| Crystal | Symmetry | measured | Functional | Remark | Result |
|---|---|---|---|---|---|
| ferroelectric LiTaO3 | R3c | smallest direct gap = 4.9 eV (298 K), density = 7.5 g/cm³ (single crystal) | HSE06 | - | computed least direct gap 5.44 eV; density 7.46 g/cm³; energy above competing phases -38 meV/atom |
| Ga2Si2O7 | #12 | - | HSE06 | - | computed least direct gap 5.74 eV |
| NdMg2FeO6 | #7 | - | HSE06 | 4f levels left out | computed least direct gap 2.60 eV |
| Mg2Cd2TeSe3 | #5 | - | HSE06 | - | computed least direct gap 2.38 eV |
| CaIn2P2 | P63/mmc | - | HSE06 | - | computed least direct gap 1.34 eV; computed band gap with spin-orbit coupling 1.16 eV |
| BaGa(BO3)F2 | #176 | - | HSE06 | - | computed least direct gap 7.59 eV |
| Zn5Se4S | #160 | ZnS0.2Se0.8 (P63mc): band gap = 2.84 eV (nanostructure, UV-vis absorption edge) | HSE06 | - | computed least direct gap 2.46 eV |
| Sr4V4O11 | #6 | - | r²SCAN+U+rVV10 | - | computed least direct gap 0.62 eV |
| CsBrF4 | #71 | - | HSE06 | - | computed least direct gap 5.09 eV |
| YBO3 | #167 | - | HSE06 | - | computed least direct gap 7.06 eV; density 4.14 g/cm³; energy above competing phases 35 meV/atom |
| Bi3AlSb2O11 | #7 | - | HSE06 | - | computed least direct gap 4.36 eV |
| CaMgS2 | #166 | - | HSE06 | - | computed least direct gap 4.75 eV |
| AlTiNbO6 | #102 | - | HSE06 | - | computed least direct gap 3.49 eV |
| CsS4 | Pbcm | - | HSE06 | - | computed least direct gap 2.20 eV; computed band gap with spin-orbit coupling 2.17 eV |
| LiSi2N3 | #36 | - | HSE06 | - | computed least direct gap 6.98 eV |
| half-Heusler LiMgSb | - | - | HSE06 | - | computed least direct gap 2.47 eV |